First-principles data

Calculations on AlP (P42/mnm) (-3% uniaxial strain along [001]) with HSEsol yield a calculated bandgap energy of 2.38 eV. Experimentally, unstrained AlP (F-43m) has a band gap of 2.45 eV (300 K, indirect absorption edge). With r2SCAN, we obtain for LiZrRuSb (F-43m) a formation energy from the elements of -0.72 eV atom⁻¹. Calculations on B2 RhAl with HSE03 yield a calculated bandgap energy of 0.00 eV. With HLE16, we obtain for CsBaAs (P4/nmm) (constrained to the CsBaP lattice) a calculated bandgap energy of 1.92 eV. Calculations on Cs2SrCdBr6 (Fm-3m) with PET-MAD-S 1.6 (machine-learned potential) yield a formation energy from the elements of -2.00 eV atom⁻¹. Calculations on HgPb3Se4 (P-43m) with PBEsol yield an atomic volume of 36.4 Å³ per atom. Calculations on TiVCr4 (F-43m) with LDA yield an atomic volume of 12.2 Å³ per atom. With PBEsol, we obtain for Cd2Mg2S3Se (Amm2) a bulk elastic modulus of 56 GPa. With TPSS, we obtain for In2GaSb3 (P3m1) an electronic DOS in a window of about ±0.2 eV centered on the Fermi energy of 0.035 states/eV per atom. Calculations on Cd2Ge2AsP3 (C2) (uniaxial strain ∥ [100]: +2%, transverse dimensions constant) with HSE06 yield an avg. NN distance r_NN of 2.421 Å, a min. As–1NN distance of 2.438 Å and a maximum distance from As to its first-shell neighbors of 2.660 Å. With evGW0@r2SCAN, we obtain for TaMnCoAl (F-43m) (pressurized to 1.5 GPa) a calculated bandgap energy of 0.26 eV. Calculations on B4CO4 (I-4) with HISS yield a bulk elastic modulus of 284 GPa.